We ran optB88-vdW on GaTe4V (space group P2/m, #10) and found that its electronic density of states near the Fermi level (within about 0.4 eV) is 0.609 states/eV per atom and its highest spin magnetic moment among all atomic sites is 1.076 Bohr magnetons.

We ran PET-OMAD-S (machine-learned potential) on ordered In0.5Ga0.5P (space group P3m1, #156) and found that its ΔE_f is -0.27 eV atom⁻¹.

When ordered Mg0.5Zn0.5O (space group R3m, #160) (at a pressure of 3 GPa) is calculated with PBE, the frequency of the lowest Γ-point optical mode (negative values denote imaginary frequencies) is 116.8 cm⁻¹ and the mean electronic dielectric constant ε_∞ is 3.789.

When Yb (space group P63/mmc) is calculated with PBE (remark: doubtful), the cell volume per atom is 34.2 Å3/atom. As measured, Yb (Fm-3m) has a volume of 41.28 Å³/atom (diffraction).